With LDA+U, we obtain for V2O (P-3m1) a theoretical energy gap of 0.00 eV.
With HSE, we obtain for RhAg6 (I4/mmm) a theoretical energy gap of 0.00 eV.
With GGA-PBEsol, we obtain for Ti₂Cr₂C₃ (#166) (remark: without LO-TO splitting) a highest optical phonon frequency at Γ of 710 1/cm.
With Hartree-Fock, we obtain for Sr₆TeS₄Se (#12) (at 1.5 GPa) a theoretical energy gap of 8.67 eV.
With r²SCAN, we obtain for La₂FeRhGe₄ (#38) a V/N of 19.9 A^3/atom.
With r²SCAN, we obtain for Ti₂TaVN₂ (#99) (-1.5% biaxial strain in the (100) plane) (remark: doubtful: two programs disagree under PBEsol) an absorption index k at 589 nm of 3.172 and an absorption index k at 193 nm of 2.351.
Calculations on V₃Mn₄Si (#166) (-2% uniaxial strain along [1-100]) with GGA-PBEsol yield a V/N of 11.1 A^3/atom.
Calculations on K₂PbCd₂Te₄ (#12) with MACE-MPA-0+D3(BJ) (machine-learned potential) yield an incompressibility of 20 GPa.
Calculations on InAl₃P₃Sb (#25) (+2% uniaxial strain along [001]) with rev-vdW-DF2 (remark: doubtful) yield an effective mass of electrons of 0.17 m_0.
With rVV10, we obtain for FeV2TeSe5 (Cm) a density of states within about 0.2 eV of the Fermi energy of 0.461 states/eV per atom, a degree of spin polarisation around EF of -32.54 % and a highest spin moment of any atom of 2.310 μ_B.
Calculations on BaPb₃ (#166) (-1.6% biaxial strain in the (0001) plane) with MS2 yield a density of states within about 0.4 eV of the Fermi energy of 0.487 states/eV per atom.
Calculations on CH3Br (Cmc21) with GLLB-SC yield an effective mass of electrons of 0.94 m_0.
Experiment gives unstrained HfFe6Ge6 (P6/mmm) a volume of 13.48 Å³/atom (diffraction). Calculations on HfFe6Ge6 (P6/mmm) (-0.8% biaxial strain in the (10-10) plane) with PET-OMat-S (machine-learned potential) yield a V/N of 13.6 A^3/atom.
With r²SCAN, we obtain for Al7P6Sb (Cm) (-0.75% uniaxial strain along [010]) (remark: doubtful) an effective mass of electrons of 0.32 m_0.
Calculations on BaAuP (#119) (on the lattice of SrAuP) with GGA-PBEsol yield a C33 of 179.3 GPa, a C44 of 36.32 GPa, a Poisson's ratio νH in the Hill approximation of 0.322, a longitudinal sound velocity vl (polycrystalline) of 4.183 km/s, an aggregate shear-wave velocity VS of 2.146 km/s and a Debye temperature from elastic constants of 253.1 K.
With r²SCAN, we obtain for BiNiO3 (Imma) a ρ of 9.391 g/cm3, a ⟨dNN⟩ of 2.040 Å, a length of lattice vector a of 5.326 Å, a cell length b of 7.645 Å, a unit-cell parameter c of 5.484 Å and a d_min(Bi–any atom) of 2.386 Å.